First-principles data

Q: What does DFT-PBE give for B<sub>C</sub> in sodium carbonate [C2/m] (1-in-8 replacement)?
A: The calculated largest E<sub>g</sub> near the Fermi energy is 3.726 eV and the calculated gap between the highest occupied and lowest unoccupied levels is 0.049 eV.

Q: What does MACE-MPA-0 (machine-learned potential) give for BaSrHfTiO<sub>6</sub> [Pmm2]?
A: The average volume per atom is 13.8 Å³/atom.

Q: What does PBE0@PBE give for the (001) surface plane of NaCl-type thallium bromide (6.8 Å thin film)?
A: The calculated smallest valence-to-conduction band gap at the same k-point is 4.604 eV.
In the lab, bulk TlBr (Pm-3m) shows a smallest direct gap of 3.05 eV (optical).

Task: estimate the DFT (LDA) result for TiMo<sub>3</sub>CN<sub>3</sub> [P3m1] (remark: doubtful: it includes the strain energy of another functional's geometry).
Answer: formation enthalpy -0.90 eV per atom

Q: What does DFT-PBE give for F<sub>O</sub> in CaRh<sub>2</sub>O<sub>4</sub> [Fd-3m] (12.5% F substitution)?
A: The a-axis lattice constant is 9.027 angstrom, the average distance from the impurity site to the 4 nearest atoms is 2.325 angstrom and the volume change per atom is 2.645 %.

Task: estimate the PBE+D3(BJ) result for the (11-20) surface of LaAgO2 [R-3m] (5.7 Å film).
Answer: calculated band-gap energy 2.15 eV

Q: What does PET-MAD-S 1.6 (machine-learned potential) give for Mg<sub>2</sub>ZnAs<sub>2</sub>P<sub>4</sub> [P-42m]?
A: The Γ-point frequency of the computational cell's topmost phonon branch is 349.5 cm-1.

Q: What does PBE+D3(BJ) give for ordered WSe<sub>0.25</sub>S<sub>1.75</sub> [R3m]?
A: The calculated band-gap energy is 0.90 eV.

Task: estimate the DFT-r2SCAN result for IrCoGeSi [P2<sub>1</sub>].
Answer: formation enthalpy -0.28 eV per atom

Q: What does PET-OMat-S (machine-learned potential) give for the (100) surface plane of CaMoS<sub>2</sub>Cl [I-4m2] (3.8 Å thin film)?
A: The E<sub>surf</sub> is 0.47 J m⁻².

Task: estimate the PBE0 result for zinc-blende InSb [F-43m].
Answer: calculated band-gap energy 0.00 eV
Experiment gives InSb (F-43m) a band gap of 0.17 eV (zincblende, 300 K).

Task: estimate the PET-OMAD-S+D3(BJ) (machine-learned potential) result for Ag<sub>Zn</sub> in ordered Cd<sub>0.75</sub>Zn<sub>0.25</sub>Se [P-43m] (1-in-4 replacement).
Answer: substitution energy E<sub>sub</sub> 1.70 eV

Task: estimate the PBE0@PBE result for a free-standing 2D crystal of Sb<sub>2</sub>Se<sub>2</sub>Te [R3m] (number of layers: 2) (remark: doubtful).
Answer: ionization potential 5.84 eV

Task: estimate the MEAM (force field) result for CoCu [Pmmn] (remark: without LO-TO splitting).
Answer: maximum zone-center phonon frequency (no LO-TO splitting) 259 cm-1

Q: What does DFT-PBE give for the (010) surface plane of GaAl<sub>3</sub>PAs<sub>3</sub> [Cm] (8.0 Å thin film)?
A: The calculated band-gap energy is 1.19 eV.

Q: What does PBE+D3(BJ) give for a neutral H interstitial in 1T-HfSe2 [P-3m1] (under +0.8% of biaxial strain in the (0001) plane, 27-atom cell)?
A: The largest displacement of a host atom is 0.158 angstrom.